DFT results

## Be3MgS2Te2 (R3m)
vdW-DF-cx results
reciprocal of the direction-averaged inverse hole effective mass: 0.383 m₀

## Sc3Al2N5 (R-3m), -4.5% biaxial strain in the (0001) plane, other dimensions held
PW91 results
remark: doubtful: the gap is so narrow that the bands may be crossed or inverted
theoretical band gap: 0.13 eV

## W2Sn2SeTe7 (Pm)
optB88-vdW results
enthalpy of formation: 0.00 eV/atom

## ordered Sc0.5Al0.5N (P3m1, no. 156), under uniaxial strain of +1.2% in the [11-20] direction
PBE results
lattice parameter a: 3.343 Å
cell parameter along the c axis: 5.179 Å
calculated density: 3.287 g/cm³
mean distance to the closest neighbouring atom: 1.952 Å
minimum distance from Sc to its nearest neighbors: 2.035 Å
first-shell Sc bond distance (max.): 2.167 Å

## ordered In0.75Ga0.25P (P-43m, no. 215), under uniaxial strain of -3.6% in the [110] direction
PBEsol results
theoretical band gap: 0.64 eV
lab value: In0.75Ga0.25P (P63mc): band gap = 1.6 eV (nanostructure, 10 K, photoluminescence assigned to band-to-band emission)

## hcp copper, uniaxial strain ∥ [11-20]: +3%, transverse dimensions constant
GFN1-xTB (tight binding) results
remark: without LO-TO splitting
highest optical phonon frequency at Γ: 140 cm⁻¹

## 1H-AlCaSi, +1.5% biaxial (0001) strain at constant perpendicular cell length
r²SCAN results
minimum optical phonon frequency ω_min at the Γ point (imaginary modes negative): 121.1 cm⁻¹

## GeSi2O6 (C2, no. 5)
MS2 results
electron effective mass m*: 0.53 m₀